How well do first-principles methods describe C10H10O4 (P-1)?

Volume
- calculated, r2SCAN+rVV10: 8.97 Å³/atom
- expt.: 9.77 Å³/atom (296 K, diffraction)
- expt.: 9.91 Å³/atom (100 K, diffraction)